First-principles data

With SOGGA, we obtain for the Rh_Mo defect in A15 Mo3Si (1-in-24 replacement) an electronic density of states near the Fermi level (within about 0.4 eV) of 0.534 states/eV per atom.
Calculations on tetragonal SrMnSb2 (strontium manganese antimonide) (P4/nmm, No. 129) with PBEsol (remark: not the ground state) yield an electronic density of states near the Fermi level (within about 0.4 eV) of 0.721 states/eV per atom and a largest local spin magnetic moment μ_spin of 3.404 μB. In experiments on SrMnSb2 (orthorhombic Pnma), the ordered moment is 3.8 μB (for Mn, neutron diffraction).